First-principles data

[r2SCAN] Cu3 Ga3 Si1 Te8 (space group P-4): phonon thermal conductivity κph in the direction where it is highest, from the Boltzmann equation with r2SCAN at 300 K = 7.06 W/(m K)
[r2SCAN] Mo1 O12 Y6 (space group R-3): phonon thermal conductivity κph in the direction where it is highest, from the Boltzmann equation with r2SCAN at 300 K = 4.33 W/(m K)
[r2SCAN] HgB4O7 (space group Pmn21): phonon thermal conductivity κph in the direction where it is highest, from the Boltzmann equation with r2SCAN at 300 K = 9.39 W/(m K)
[r2SCAN] Cu2ZnGeTeS3 (space group Cm): phonon thermal conductivity κph in the direction where it is highest, from the Boltzmann equation with r2SCAN at 300 K = 7.34 W/(m K)
[r2SCAN+rVV10] Al1 Cd2 Cu1 Te4 (space group I-4), temperature: 300: phonon thermal conductivity κph in the direction where it is highest, from the Boltzmann equation with r2SCAN at 300 K = 4.69 W/(m K), r2SCAN-BTE orientationally averaged lattice thermal conductivity at 300 K in the isotopically pure limit = 4.61 W/(m K), relative weight of four-phonon processes in the scattering of heat-conducting phonons at 300 K (r2SCAN Boltzmann transport) = 21.0 %, phonon mean-free-path at a normalised accumulated thermal conductivity of 0.5 at 300 K (Peierls–Boltzmann equation, r²SCAN) = 166.5 nm, aa component of the lattice thermal conductivity tensor at 300 K (BTE with r2SCAN force constants) = 4.69 W/(m K), b-axis κl at T = 300 K obtained by solving the BTE with the r²SCAN functional = 4.69 W/(m K)
[r2SCAN] Cu2 Ge1 Hg1 S3 Te1 (space group Cm), temperature: 300: phonon thermal conductivity κph in the direction where it is highest, from the Boltzmann equation with r2SCAN at 300 K = 1.35 W/(m K), r2SCAN-BTE orientationally averaged lattice thermal conductivity at 300 K in the isotopically pure limit = 1.22 W/(m K), relative weight of four-phonon processes in the scattering of heat-conducting phonons at 300 K (r2SCAN Boltzmann transport) = 29.4 %, phonon mean-free-path at a normalised accumulated thermal conductivity of 0.5 at 300 K (Peierls–Boltzmann equation, r²SCAN) = 43.0 nm, aa component of the lattice thermal conductivity tensor at 300 K (BTE with r2SCAN force constants) = 1.33 W/(m K), b-axis κl at T = 300 K obtained by solving the BTE with the r²SCAN functional = 1.35 W/(m K)
[r2SCAN] O10 Sn4 Ti1 (space group P-421m), temperature: 300: phonon thermal conductivity κph in the direction where it is highest, from the Boltzmann equation with r2SCAN at 300 K = 6.89 W/(m K), r2SCAN-BTE orientationally averaged lattice thermal conductivity at 300 K in the isotopically pure limit = 6.28 W/(m K), relative weight of four-phonon processes in the scattering of heat-conducting phonons at 300 K (r2SCAN Boltzmann transport) = 15.3 %, phonon mean-free-path at a normalised accumulated thermal conductivity of 0.5 at 300 K (Peierls–Boltzmann equation, r²SCAN) = 16.5 nm, aa component of the lattice thermal conductivity tensor at 300 K (BTE with r2SCAN force constants) = 6.89 W/(m K), b-axis κl at T = 300 K obtained by solving the BTE with the r²SCAN functional = 6.89 W/(m K)
[r2SCAN] Ga2 Ge1 Te1 (space group I-42d): phonon thermal conductivity κph in the direction where it is highest, from the Boltzmann equation with r2SCAN at 300 K = 10.12 W/(m K), increase in κL from natural abundance to isotopically pure at 300 K in r2SCAN = 2.9 %
[r2SCAN+rVV10] ordered Mg0.5Zn0.5Te (space group Pmn21): phonon thermal conductivity κph in the direction where it is highest, from the Boltzmann equation with r2SCAN at 300 K = 11.95 W/(m K)
[r2SCAN] Ge1 Na2 O4 Zn1 (space group P2/m), temperature: 300, grain: 20: phonon thermal conductivity κph in the direction where it is highest, from the Boltzmann equation with r2SCAN at 300 K = 8.26 W/(m K), r2SCAN-BTE orientationally averaged lattice thermal conductivity at 300 K in the isotopically pure limit = 6.61 W/(m K), relative weight of four-phonon processes in the scattering of heat-conducting phonons at 300 K (r2SCAN Boltzmann transport) = 9.3 %, phonon mean-free-path at a normalised accumulated thermal conductivity of 0.5 at 300 K (Peierls–Boltzmann equation, r²SCAN) = 18.4 nm, aa component of the lattice thermal conductivity tensor at 300 K (BTE with r2SCAN force constants) = 6.58 W/(m K), b-axis κl at T = 300 K obtained by solving the BTE with the r²SCAN functional = 8.26 W/(m K)
[r2SCAN+rVV10] CuIn3Sb2Te2 (space group P-4m2): phonon thermal conductivity κph in the direction where it is highest, from the Boltzmann equation with r2SCAN at 300 K = 7.55 W/(m K)
[r2SCAN] B2 O6 Sr3 (space group Pnnm), temperature: 300: phonon thermal conductivity κph in the direction where it is highest, from the Boltzmann equation with r2SCAN at 300 K = 3.15 W/(m K), r2SCAN-BTE orientationally averaged lattice thermal conductivity at 300 K in the isotopically pure limit = 3.24 W/(m K), relative weight of four-phonon processes in the scattering of heat-conducting phonons at 300 K (r2SCAN Boltzmann transport) = 8.0 %, phonon mean-free-path at a normalised accumulated thermal conductivity of 0.5 at 300 K (Peierls–Boltzmann equation, r²SCAN) = 17.6 nm, aa component of the lattice thermal conductivity tensor at 300 K (BTE with r2SCAN force constants) = 2.95 W/(m K), b-axis κl at T = 300 K obtained by solving the BTE with the r²SCAN functional = 3.10 W/(m K)
[r2SCAN] Ca1 Ge3 O13 Sc4 (space group P63): phonon thermal conductivity κph in the direction where it is highest, from the Boltzmann equation with r2SCAN at 300 K = 3.47 W/(m K)
[r2SCAN] β-Si3N4 (space group P63/m), temperature: 300: phonon thermal conductivity κph in the direction where it is highest, from the Boltzmann equation with r2SCAN at 300 K = 316.72 W/(m K), r2SCAN-BTE orientationally averaged lattice thermal conductivity at 300 K in the isotopically pure limit = 204.42 W/(m K), relative weight of four-phonon processes in the scattering of heat-conducting phonons at 300 K (r2SCAN Boltzmann transport) = 1.9 %, phonon mean-free-path at a normalised accumulated thermal conductivity of 0.5 at 300 K (Peierls–Boltzmann equation, r²SCAN) = 234.1 nm, aa component of the lattice thermal conductivity tensor at 300 K (BTE with r2SCAN force constants) = 133.00 W/(m K), b-axis κl at T = 300 K obtained by solving the BTE with the r²SCAN functional = 133.00 W/(m K) [measured: thermal conductivity 69 W/(m K) (in the basal plane, 300 K)]
[r2SCAN+rVV10] ordered CuIn0.5Al0.5Te2 (space group I-4): phonon thermal conductivity κph in the direction where it is highest, from the Boltzmann equation with r2SCAN at 300 K = 8.50 W/(m K)
[r2SCAN] ordered Mg0.75Zn0.25S (space group P-43m): phonon thermal conductivity κph in the direction where it is highest, from the Boltzmann equation with r2SCAN at 300 K = 17.73 W/(m K)
[r2SCAN+rVV10] PbGe3Te4 (space group R3m): phonon thermal conductivity κph in the direction where it is highest, from the Boltzmann equation with r2SCAN at 300 K = 1.59 W/(m K)
[r2SCAN] O6 Ti1 Zr2 (space group P42/mnm): phonon thermal conductivity κph in the direction where it is highest, from the Boltzmann equation with r2SCAN at 300 K = 5.13 W/(m K)
[r2SCAN+rVV10] Ga1 In1 Se4 Zn1 (space group I-4): phonon thermal conductivity κph in the direction where it is highest, from the Boltzmann equation with r2SCAN at 300 K = 6.33 W/(m K)
[r2SCAN] Cd2 S1 Se2 Zn1 (space group Imm2), temperature: 300: phonon thermal conductivity κph in the direction where it is highest, from the Boltzmann equation with r2SCAN at 300 K = 6.78 W/(m K), r2SCAN-BTE orientationally averaged lattice thermal conductivity at 300 K in the isotopically pure limit = 6.62 W/(m K), relative weight of four-phonon processes in the scattering of heat-conducting phonons at 300 K (r2SCAN Boltzmann transport) = 21.6 %, phonon mean-free-path at a normalised accumulated thermal conductivity of 0.5 at 300 K (Peierls–Boltzmann equation, r²SCAN) = 190.4 nm, aa component of the lattice thermal conductivity tensor at 300 K (BTE with r2SCAN force constants) = 6.78 W/(m K), b-axis κl at T = 300 K obtained by solving the BTE with the r²SCAN functional = 6.09 W/(m K)
[r2SCAN] ordered Sc0.25Al0.75N (space group Cm): phonon thermal conductivity κph in the direction where it is highest, from the Boltzmann equation with r2SCAN at 300 K = 107.60 W/(m K)
[r2SCAN] HgBeS2 (space group I-42d): phonon thermal conductivity κph in the direction where it is highest, from the Boltzmann equation with r2SCAN at 300 K = 2.15 W/(m K)
[r2SCAN+rVV10] CdBeSe2 (space group I-42d), temperature: 300: phonon thermal conductivity κph in the direction where it is highest, from the Boltzmann equation with r2SCAN at 300 K = 7.78 W/(m K), r2SCAN-BTE orientationally averaged lattice thermal conductivity at 300 K in the isotopically pure limit = 7.50 W/(m K), relative weight of four-phonon processes in the scattering of heat-conducting phonons at 300 K (r2SCAN Boltzmann transport) = 12.3 %, phonon mean-free-path at a normalised accumulated thermal conductivity of 0.5 at 300 K (Peierls–Boltzmann equation, r²SCAN) = 157.4 nm, aa component of the lattice thermal conductivity tensor at 300 K (BTE with r2SCAN force constants) = 7.78 W/(m K), b-axis κl at T = 300 K obtained by solving the BTE with the r²SCAN functional = 7.78 W/(m K)
[r2SCAN] chalcopyrite ZnSnP2: phonon thermal conductivity κph in the direction where it is highest, from the Boltzmann equation with r2SCAN at 300 K = 38.68 W/(m K), increase in κL from natural abundance to isotopically pure at 300 K in r2SCAN = 14.1 %
[r2SCAN] rhombohedral perovskite LaAlO3: phonon thermal conductivity κph in the direction where it is highest, from the Boltzmann equation with r2SCAN at 300 K = 11.50 W/(m K)
[r2SCAN+rVV10] MgBe2Se3 (space group Cmc21), temperature: 300: phonon thermal conductivity κph in the direction where it is highest, from the Boltzmann equation with r2SCAN at 300 K = 20.57 W/(m K), r2SCAN-BTE orientationally averaged lattice thermal conductivity at 300 K in the isotopically pure limit = 22.03 W/(m K), relative weight of four-phonon processes in the scattering of heat-conducting phonons at 300 K (r2SCAN Boltzmann transport) = 6.8 %, phonon mean-free-path at a normalised accumulated thermal conductivity of 0.5 at 300 K (Peierls–Boltzmann equation, r²SCAN) = 166.7 nm, aa component of the lattice thermal conductivity tensor at 300 K (BTE with r2SCAN force constants) = 18.11 W/(m K), b-axis κl at T = 300 K obtained by solving the BTE with the r²SCAN functional = 20.28 W/(m K)
[r2SCAN] Al2 Se4 Te1 (space group I4/m): phonon thermal conductivity κph in the direction where it is highest, from the Boltzmann equation with r2SCAN at 300 K = 5.94 W/(m K)
[r2SCAN+rVV10] Cd1 In1 Sb1 Te1 (space group Pmn21), temperature: 300: phonon thermal conductivity κph in the direction where it is highest, from the Boltzmann equation with r2SCAN at 300 K = 5.06 W/(m K), r2SCAN-BTE orientationally averaged lattice thermal conductivity at 300 K in the isotopically pure limit = 4.64 W/(m K), relative weight of four-phonon processes in the scattering of heat-conducting phonons at 300 K (r2SCAN Boltzmann transport) = 23.5 %, phonon mean-free-path at a normalised accumulated thermal conductivity of 0.5 at 300 K (Peierls–Boltzmann equation, r²SCAN) = 162.1 nm, aa component of the lattice thermal conductivity tensor at 300 K (BTE with r2SCAN force constants) = 5.06 W/(m K), b-axis κl at T = 300 K obtained by solving the BTE with the r²SCAN functional = 4.09 W/(m K)
[r2SCAN+rVV10] Al2 Te6 Zn3 (space group C2), temperature: 300: phonon thermal conductivity κph in the direction where it is highest, from the Boltzmann equation with r2SCAN at 300 K = 6.48 W/(m K), r2SCAN-BTE orientationally averaged lattice thermal conductivity at 300 K in the isotopically pure limit = 6.11 W/(m K), relative weight of four-phonon processes in the scattering of heat-conducting phonons at 300 K (r2SCAN Boltzmann transport) = 9.9 %, phonon mean-free-path at a normalised accumulated thermal conductivity of 0.5 at 300 K (Peierls–Boltzmann equation, r²SCAN) = 131.6 nm, aa component of the lattice thermal conductivity tensor at 300 K (BTE with r2SCAN force constants) = 6.30 W/(m K), b-axis κl at T = 300 K obtained by solving the BTE with the r²SCAN functional = 5.18 W/(m K)
[r2SCAN+rVV10] ordered GeSe0.75S0.25 (space group P-1): phonon thermal conductivity κph in the direction where it is highest, from the Boltzmann equation with r2SCAN at 300 K = 7.07 W/(m K)
[r2SCAN] ZrCuSiAs-type LaZnAsO, temperature: 300: phonon thermal conductivity κph in the direction where it is highest, from the Boltzmann equation with r2SCAN at 300 K = 7.61 W/(m K), r2SCAN-BTE orientationally averaged lattice thermal conductivity at 300 K in the isotopically pure limit = 6.17 W/(m K), 4ph share of heat-carrying phonon scattering at T = 300 K in r2SCAN = 7.3 %, phonon mean-free-path at a normalised accumulated thermal conductivity of 0.5 at 300 K (Peierls–Boltzmann equation, r²SCAN) = 21.2 nm, aa component of the lattice thermal conductivity tensor at 300 K (BTE with r2SCAN force constants) = 7.61 W/(m K), b-axis κl at T = 300 K obtained by solving the BTE with the r²SCAN functional = 7.61 W/(m K)
[r2SCAN+rVV10] In3 Sb1 Te3 (space group Cm), temperature: 300, grain: 20: phonon thermal conductivity κph in the direction where it is highest, from the Boltzmann equation with r2SCAN at 300 K = 2.49 W/(m K), r2SCAN-BTE orientationally averaged lattice thermal conductivity at 300 K in the isotopically pure limit = 1.67 W/(m K), relative weight of four-phonon processes in the scattering of heat-conducting phonons at 300 K (r2SCAN Boltzmann transport) = 29.2 %, phonon mean-free-path at a normalised accumulated thermal conductivity of 0.5 at 300 K (Peierls–Boltzmann equation, r²SCAN) = 19.6 nm, aa component of the lattice thermal conductivity tensor at 300 K (BTE with r2SCAN force constants) = 1.23 W/(m K), b-axis κl at T = 300 K obtained by solving the BTE with the r²SCAN functional = 2.49 W/(m K)